## strontium zincate in P3₁21
r2SCAN+D4 results
calculated min. direct gap: 2.784 eV
experimental value: SrZnO2 (Pnma): band gap 3.95 eV (nanostructure, optical absorption edge)

## ZnLa₂Mg in P4/mmm
MACE-MPA-0 (machine-learned potential) results
remark: without LO-TO splitting
highest optical phonon frequency at Γ: 178 cm^-1